DFT results

We ran GGA-PBEsol on silicon(IV) oxide (space group I4_1/amd, No. 141) and found that its total energy with respect to the Fddd structure is 123.0 meV/atom.
We ran PBE+U on Eu5Au2Sb (space group I4/mcm, No. 140) and found that its calculated band gap on the k-point mesh, which may exceed the true gap (0 if below 0.1 eV) is 0.00 eV.
When anatase titanium(IV) oxide (space group I4_1/amd, No. 141) (uniaxial [001] strain of -1%) is calculated with GFN1-xTB (tight binding) (remark: without LO-TO splitting), the ω_max(Γ) is 533 cm⁻¹. In experiments on unstrained TiO2 (anatase, I41/amd), the highest zone-centre phonon is 639 cm⁻¹ (powder, Raman).
We ran GGA-PBE on Co2NiCu (space group P-6m2) and found that its formation energy from the elements is 0.07 eV per atom.
We ran GGA-PBE on PtPdNi2Si4 (space group Pm, No. 6) (ε_biax = +1% in the (001) plane) and found that its atomic volume is 13.9 Å³/atom.
We ran r²SCAN on Ru2Co2NiSi10 (space group R3m, No. 160) and found that its atomic volume is 13.5 Å³/atom.
We ran GGA-PBEsol on Fe3Sn (space group Fm-3m) and found that its magnetic moment per atom is 1.55 μ_B/atom. In experiments on Fe3Sn (P63/mmc), the saturation moment per atom is 1.7 μB (single crystal, 2 K, SQUID magnetometry).
When Heusler MnCo2Sb (space group Fm-3m, No. 225) is calculated with revPBE, the magnetic moment per atom is 1.50 μ_B/atom.
We ran PBE+D3 on beta-GaAlO3 (space group C2/m, No. 12) (ε_biax = -1.2% in the (010) plane) and found that its calculated electronic band gap is 3.08 eV. Measurements on GaAlO3 (alloy, R-3c) find a band gap of 6.45 eV (film, XPS energy-loss onset).
When Ru5Co3Al8 (space group Pmmm, No. 47) is calculated with r²SCAN, the DOS near E_F (about ±0.4 eV) is 0.525 states/eV per atom.
We ran PET-OMAD-S (machine-learned potential) on Ge3C (space group P3m1, No. 156) and found that its bulk modulus is 96 GPa.
We ran RPBE on ScAg2Cd (space group Fm-3m, No. 225) and found that its DOS near E_F (about ±0.2 eV) is 0.695 states/eV per atom and its mean Fermi velocity ⟨v_F⟩ is 4.901 10⁵ m/s.